PBE+D3(BJ) run on SnPt2S6 (P-31m), +1% biaxial strain in the (0001) plane (remark: without LO-TO splitting) finished: top zone-centre optical mode = 328 cm^-1
r²SCAN run on TiW2N3 (I4/mmm) finished: calculated band-gap energy = 0.00 eV
PET-OMat-S (machine-learned potential) run on tetragonal BaMnGe₂ (I4/mmm, #139) finished: volume per atom = 24.6 Å³/atom
SevenNet-l3i5 (machine-learned potential) run on cubic Ga₃Zn (Pm-3m, #221) (remark: without LO-TO splitting) finished: top zone-centre optical mode = 114 cm^-1
WC run on orthorhombic BaPbRu₂O₆ (Imm2, #44) finished: magnetic moment = 0.29 μB/atom
HSE06@PBE run on LiNO3 (R3m) finished: calculated band-gap energy = 4.61 eV
PW91 run on orthorhombic ZrTiV₂O₈ (Imm2, #44) finished: magnetic moment = 0.17 μB/atom
rev-vdW-DF2 run on monoclinic MgSn₂GeO₄ (Cm, #8), pressure: 2 GPa finished: length of lattice vector a = 4.656 Å, unit-cell edge length b = 4.493 Å, lattice parameter c = 11.29 Å, mass per unit volume = 5.702 g/cc, ⟨dNN⟩ = 2.039 Å, shortest center-to-vertex distance in the Sn coordination polyhedron = 2.105 Å
AM05 run on AlB2-type CrB2 (P6/mmm) finished: magnetic moment = 0.08 μB/atom
PET-MAD-S 1.6 (machine-learned potential) run on monoclinic ordered WGe₀.₇₅Si₁.₂₅ (Cm, #8) finished: E_f = -0.12 eV atom⁻¹
GGA-PBE run on orthorhombic Na₂O (Pnma, #62), uniaxially strained by +2% along [100] finished: calculated band-gap energy = 1.78 eV
LDA run on rhombohedral ordered Cs₀.₅K₀.₅F (R-3m, #166), at the lattice parameters of CsAgF₂ (remark: doubtful) finished: hole effective mass (harmonic mean over directions) = 2.086 m_e
PBE+D3(BJ) run on trigonal InGa₃Se₃S (P3m1, #156), -1.2% isotropic strain within the (0001) plane finished: volume per atom = 24.5 Å³/atom
r2SCAN+D3(BJ) run on NaCl-type NaBr, +1.5% isotropic strain within the (111) plane finished: volume per atom = 26.0 Å³/atom; vs experimental value: unstrained NaBr (Fm-3m): volume = 26.65 Å³/atom (305 K, diffraction)
GGA-PBEsol run on cubic LiAlPtSn (F-43m, #216) (remark: without LO-TO splitting) finished: top zone-centre optical mode = 335 cm^-1
GGA-PBEsol run on cubic perovskite CsMnF₃ finished: elastic-constant Debye temperature TD = 325.6 K